{"compound": "CrRh9Ta2", "space_group": "P-3m1", "method": "PET-OMat-S (machine-learned potential)", "volume [Å³/atom]": 14.4}
{"compound": "As3B3GaP", "space_group": "Cm", "method": "HSE", "volume [Å³/atom]": 15.1}
{"compound": "B3N2Sb", "space_group": "R32", "method": "rev-vdW-DF2", "volume [Å³/atom]": 14.6}
{"compound": "chalcopyrite CuInS2", "space_group": "I-42d", "system": "+1.5% biaxial strain in the (001) plane", "method": "SOGGA", "volume [Å³/atom]": 20.7, "experiment": "unstrained CuInS2 (I-42d): volume 21.22 Å³/atom (diffraction)"}
{"compound": "B2Ga2InSb5", "space_group": "R3m", "system": "at 1.5 GPa", "method": "GGA-PBEsol", "volume [Å³/atom]": 24.5}
{"compound": "Li3O4U", "space_group": "I4/mmm", "system": "+2% uniaxial strain along [100]", "method": "r²SCAN", "volume [Å³/atom]": 10.5}
{"compound": "Au2CuPt3", "space_group": "P-3m1", "system": "-0.5% uniaxial strain along [1-100]", "method": "r²SCAN", "volume [Å³/atom]": 15.4}
{"compound": "O9Sr3W2", "space_group": "R-3m", "method": "DFT-LDA", "volume [Å³/atom]": 12.3}
{"compound": "Fe2Al3", "space_group": "P-3m1", "method": "PET-OMat-S (machine-learned potential)", "volume [Å³/atom]": 14.3}
{"compound": "y-O7Si2Y2", "method": "r²SCAN", "volume [Å³/atom]": 12.9, "experiment": "volume 12.79 Å³/atom (diffraction)"}
{"compound": "AgAlSeTe", "space_group": "Pm", "method": "r²SCAN", "volume [Å³/atom]": 27.9}
{"compound": "Ag2Al4MoNb", "space_group": "P-4m2", "method": "r²SCAN", "volume [Å³/atom]": 16.0}
{"compound": "PPdSr", "space_group": "I41md", "system": "-0.5% uniaxial strain along [100]", "method": "HSE", "volume [Å³/atom]": 21.6}
{"compound": "Ti6Nb2MoNi3", "space_group": "Cmmm", "method": "GGA-PBEsol", "remark": "doubtful: it relaxed to a cell whose proportions differ from the given one's by over 8%", "volume [Å³/atom]": 14.7}
{"compound": "As2Cl2Hg3", "space_group": "P-1", "method": "rVV10", "volume [Å³/atom]": 29.6}
{"compound": "Ge2Ni2STe3", "space_group": "R3m", "method": "N12", "volume [Å³/atom]": 21.6}
{"compound": "cubic Cu3N", "method": "PET-OMat-S (machine-learned potential)", "volume [Å³/atom]": 13.8, "experiment": "volume 13.87 Å³/atom (diffraction)"}
{"compound": "AgGa2IS3", "space_group": "Cm", "method": "r²SCAN+SOC", "volume [Å³/atom]": 24.7}
{"compound": "SrSiO3", "space_group": "Pm-3m", "system": "-1.5% uniaxial strain along [110]", "method": "r²SCAN+rVV10", "volume [Å³/atom]": 9.7, "experiment": "unstrained SrSiO3 (C2/c): volume 14.92 Å³/atom (293 K, diffraction)"}
{"compound": "AlInPt2Zn4", "space_group": "P-6m2", "method": "DFT-LDA", "volume [Å³/atom]": 15.9}
{"compound": "BaCdF6Sr", "space_group": "Imm2", "method": "HSE", "volume [Å³/atom]": 16.4}
{"compound": "InAl7N5AsP2", "space_group": "Pm", "method": "PET-OMAD-S (machine-learned potential)", "volume [Å³/atom]": 14.4}
{"compound": "Al2BaCd2", "space_group": "I4/mmm", "method": "GGA-PBEsol", "volume [Å³/atom]": 24.9}
{"compound": "Ni2CuGa", "space_group": "I4/mmm", "method": "GGA-PBEsol", "volume [Å³/atom]": 11.2}
{"compound": "AgCuHgPbTe4", "space_group": "I-4", "method": "HSE", "volume [Å³/atom]": 32.9}
{"compound": "SnGeHfO6", "space_group": "P312", "method": "optB88-vdW", "volume [Å³/atom]": 11.5}
{"compound": "LuNaS2", "space_group": "R-3m", "method": "OFR2", "volume [Å³/atom]": 21.0, "experiment": "volume 21.69 Å³/atom (300 K, diffraction)"}
{"compound": "GaMg3", "space_group": "Pm-3m", "method": "GGA-PBEsol", "volume [Å³/atom]": 20.1}
{"compound": "La2Zn", "space_group": "Cmcm", "method": "HSE", "volume [Å³/atom]": 31.0}
{"compound": "Ru3Rh2Al5", "space_group": "P2/m", "method": "MACE-MPA-0 (machine-learned potential)", "volume [Å³/atom]": 13.6}
{"compound": "SnTi3", "space_group": "Pm-3m", "system": "+1.6% biaxial strain in the (001) plane", "method": "r²SCAN", "volume [Å³/atom]": 18.0}
{"compound": "AgAl4Cu", "space_group": "P4/mmm", "method": "MACE-MPA-0 (machine-learned potential)", "volume [Å³/atom]": 17.6}